Simulation summary

Ga2Al2AsSb3 [Fmm2], Aem2 order; DFT-PBEsol; formation energy: -0.16 eV atom⁻¹
NbSe2 [P63/mmc]; r2SCAN+rVV10 (remark: doubtful: it includes the strain energy of another functional's geometry); formation energy: -0.98 eV atom⁻¹
Co2NiCu [P21/m, No. 11]; PET-OMat-S (machine-learned potential) (remark: without LO-TO splitting); maximum zone-center phonon frequency (no LO-TO splitting): 285 1/cm
FeAu2Ag6 [C2/m, No. 12]; MACE-MPA-0 (machine-learned potential); bulk elastic modulus: 92 GPa
U3O8 [P-62m, No. 189], relaxed from P-62m; DFT-r2SCAN; average volume per atom: 15.1 Å3/atom; vs expt.: U3O8 (C222): volume 15.08 Å³/atom (diffraction)
CaPdGa2Ge [I4mm, No. 107]; DFT-PBEsol; average volume per atom: 18.8 Å3/atom
MgZn4SSe4 [R3m], +1.5% biaxial strain in the (10-10) plane; DFT-r2SCAN; unit-cell parameter c: 49.93 Å; crystal density: 4.553 g cm⁻³; average nearest-neighbor distance: 2.438 Å; shortest Se–X distance (X in the first shell): 2.455 Å; maximum first-shell Se–neighbour separation r_max: 2.604 Å; strain along the (10-10) plane normal: -1.234 %
CsCl-type FeSi; RPA@PBEsol (remark: doubtful: it includes the strain energy of another functional's geometry); formation energy: -0.29 eV atom⁻¹; vs expt.: FeSi (FeSi type, P213): formation enthalpy -19.2 kcal/mol